ScTaO4 (Cmmm), on the lattice of AlTaO4 / hybrid DFT (HSE06) / theoretical minimum direct band gap: 4.303 eV
In2Ga3P3As2 (Cm), -2.25% biaxial strain in the (100) plane / DFT (PBE) / a: 13.56 angstrom / unit-cell parameter b: 3.996 angstrom / cell parameter along the c axis: 9.763 angstrom / crystallographic density D_x: 4.841 g/cm^3 / avg. NN distance r_NN: 2.416 angstrom / smallest first-neighbour distance of arsenic: 2.453 angstrom
cubic platinum diarsenide (Pa3̄) / DFT (r2SCAN) / Poisson's ratio ν_H in the Hill approximation: 0.236 / longitudinal wave speed c_L in a polycrystal: 5.198 km s⁻¹ / transverse wave speed c_T in a polycrystalline solid: 3.056 km s⁻¹ / Debye temperature derived from elastic moduli: 384.2 K; vs experimental value: Debye temperature 325 K (approximate)
Co (Fm-3m) / DFT (PBEsol) / a: 3.465 angstrom / crystallographic density D_x: 9.406 g/cm^3 / avg. NN distance r_NN: 2.450 angstrom; vs experimental value: a = 3.55 Å (β, fcc), density 8.8 g/cm³ (fcc, 298 K)
cubic CoTa (Pm3̄m) / LDA (VWN) / net magnetic moment μ: 0.0 Bohr magnetons per atom
fluorite-type silica (Fm3̄m) / HSE06@PBE / theoretical minimum direct band gap: 3.571 eV; vs experimental value: SiO2 (P42/mnm): optical gap 8.75 eV (single crystal, 290 K, optical absorption threshold)
monoclinic GeSb₂SeTe₃ (Cm), -3% (010) biaxial strain / rev-vdW-DF2 / atomic volume: 29 Å3/atom
CrZrHfN3 (I4mm) / MACE-MPA-0 (machine-learned potential) / Hill-averaged shear modulus G_H: 101.2 GPa / polycrystalline Young's modulus (Hill): 266.2 GPa / elastic constant C11: 386.6 GPa / elastic constant C12: 177.0 GPa / elastic constant C13: 148.3 GPa / elastic constant C33: 448.4 GPa
tetragonal ordered Ge₀.₅Si₂.₅N₄ (I4̄), +2% (110) biaxial strain / HSE06@PBE / theoretical E_g: 4.7 eV
tetragonal O₆PbSn₂Sr (P4/mmm) / MACE-MPA-0 (machine-learned potential) (remark: without LO-TO splitting) / highest Γ-point phonon frequency: 705 cm⁻¹
tetragonal BrGe₂H₅Rb₂ (P4/mmm) / DFT (PBE) / enthalpy of formation: 0.0 eV atom⁻¹
tetragonal bismuth oxyselenide (I4/mmm) / DFT (PBEsol) / elastic constant C33: 126.2 GPa / elastic constant C44: 19.48 GPa / Poisson's ratio ν_H in the Hill approximation: 0.324 / longitudinal wave speed c_L in a polycrystal: 3.731 km s⁻¹ / transverse wave speed c_T in a polycrystalline solid: 1.905 km s⁻¹ / Debye temperature derived from elastic moduli: 241.4 K; vs experimental value: Poisson's ratio 0.36, longitudinal speed of sound 3541 m/s, or 3.541 km/s, transverse speed of sound 1637 m/s
cubic Al₂CCoTi₃ (Fd3̄m) / DFT (PBE) / net magnetic moment μ: 0.0 Bohr magnetons per atom
tetragonal ditantalum silicide (I4/mcm), +1% (001) biaxial strain / DFT (PBEsol) / average DOS within approximately ±0.2 eV of the Fermi level: 0.563 states/eV per atom / ΔE vs. the undeformed cell: 3.861 meV per atom / average in-plane stress (σ_xx + σ_yy)/2 (tensile > 0): 4.077 GPa
trigonal Ag₂Ga₃ (P3̄m1) / DFT (r2SCAN) (remark: doubtful) / average DOS within approximately ±0.2 eV of the Fermi level: 0.370 states/eV per atom
monoclinic GePb₃ (C2/m) / DFT-LDA / min. optical phonon freq. at Γ (imag. as negative): 13.28 cm⁻¹
monoclinic ordered W₀.₅Mo₁.₅N (Cm), (001) biaxial strain, ε_∥ = -4.5%, ε_⊥ = 0 / DFT (r2SCAN) / avg. NN distance r_NN: 2.049 angstrom / smallest first-neighbour distance of molybdenum: 2.034 angstrom / longest Mo bond length in the first coordination shell: 2.137 angstrom
orthorhombic ordered Ge₀.₅Si₀.₅O₂ (Pmmm) / DFT (PBE) / atomic volume: 9 Å3/atom
NaGaSSe (P3m1), on the lattice of InGaSSe / vdW-DF-cx / average DOS within approximately ±0.2 eV of the Fermi level: 0.618 states/eV per atom
SiSn (F-43m), +2% uniaxial strain along [111] / DFT (PBE) / atomic volume: 28 Å3/atom
Heusler InMgNi₂ / MACE-MPA-0 (machine-learned potential) / enthalpy of formation: -0.2 eV atom⁻¹
hexagonal B₄N₃P (P6̄m2) / HSE06@PBE / theoretical E_g: 0.4 eV
trigonal AlAs₂Ga₅N₄ (P3m1) / DFT (PBEsol) / atomic volume: 15 Å3/atom
Cd2Zn2S3Se (P3m1) / DFT-LDA / hole effective mass (harmonic mean over directions): 0.273 m0
monoclinic Ba₄FeNiO₈ (Pc) / DFT (PBEsol) / average DOS within approximately ±0.4 eV of the Fermi level: 0.382 states/eV per atom / spin polarization near the Fermi level: 35.69 % / maximum spin magnetic moment on a single atom: 2.765 Bohr magnetons
monoclinic AlAs₆Ga₄In (Cm), +1.2% (001) biaxial strain / DFT (PBEsol) / min. optical phonon freq. at Γ (imag. as negative): 54.67 cm⁻¹
tetragonal AgCu (P4/mmm) / PET-OMAD-S (machine-learned potential) / atomic volume: 14 Å3/atom
tetragonal perovskite AgCsF₃, +2.25% uniaxial deformation along [110] / DFT (PBEsol) / average DOS within approximately ±0.2 eV of the Fermi level: 0.204 states/eV per atom
cubic silver fluoride (Pm3̄m) / DFT (PBEsol) / crystallographic density D_x: 8.154 g/cm^3 / avg. NN distance r_NN: 2.560 angstrom / a: 2.956 angstrom / mean distance d_avg of the 8 nearest atoms from the Ag site: 2.560 angstrom; vs experimental value: AgF (Fm-3m): density 7.076 g/cm³ (293 K)
trigonal Cd₅MgS₂Se₄ (P3m1) / PBE0@PBE / theoretical minimum direct band gap: 2.412 eV
monoclinic Al₁₂As₈PSb₃ (Cm) / DFT (PBEsol) / theoretical E_g: 1.2 eV
Ti3CrMo2N6 (P-6), +0.75% biaxial strain in the (0001) plane / RPBE / net magnetic moment μ: 0.1 Bohr magnetons per atom